sodium alanate (No. 88), -3% biaxial strain in the (001) plane; GGA-PBE (remark: without LO-TO splitting); highest-frequency Γ mode without LO–TO splitting 1777 cm^-1 [lab value: unstrained NaAlH4 (I41/a): highest zone-centre phonon = 1762 cm⁻¹ (Raman)]
LiYSeTe (No. 156); GGA-PBE (remark: without LO-TO splitting); highest-frequency Γ mode without LO–TO splitting 295 cm^-1
cubic Hf3N4 (I-43d); MACE-MPA-0 (machine-learned potential) (remark: without LO-TO splitting); highest-frequency Γ mode without LO–TO splitting 643 cm^-1
SiCl3 (No. 12), +4.5% shear strain between [010] and [100]; MACE-MPA-0+D3(BJ) (machine-learned potential) (remark: without LO-TO splitting); highest-frequency Γ mode without LO–TO splitting 602 cm^-1
MgZnSSe (P3m1), +1.6% uniaxial strain along [0001], other dimensions held; GGA-PBEsol (remark: without LO-TO splitting); highest-frequency Γ mode without LO–TO splitting 345 cm^-1
lutetium scandate (No. 156); DFT-LDA (remark: without LO-TO splitting); highest-frequency Γ mode without LO–TO splitting 566 cm^-1
CoNiAl2 (No. 156); MACE-MPA-0 (machine-learned potential) (remark: without LO-TO splitting); highest-frequency Γ mode without LO–TO splitting 351 cm^-1
rutile MgF2 (P42/mnm); PBE+U (remark: without LO-TO splitting); highest-frequency Γ mode without LO–TO splitting 493 cm^-1 [lab value: highest zone-centre phonon = 515 cm⁻¹ (polarized Raman scattering at room temperature)]
Zn2AsBr (No. 160); vdW-DF (remark: without LO-TO splitting); highest-frequency Γ mode without LO–TO splitting 235 cm^-1
Zn8S3Se3Te2 (No. 156); Stillinger-Weber (force field) (remark: without LO-TO splitting); highest-frequency Γ mode without LO–TO splitting 427 cm^-1
ScGaN2 (No. 160), on the lattice of InGaN2; MACE-MPA-0 (machine-learned potential) (remark: without LO-TO splitting); highest-frequency Γ mode without LO–TO splitting 535 cm^-1
Pt2CoVSi4 (Pm); PET-OMat-S (machine-learned potential) (remark: without LO-TO splitting); highest-frequency Γ mode without LO–TO splitting 413 cm^-1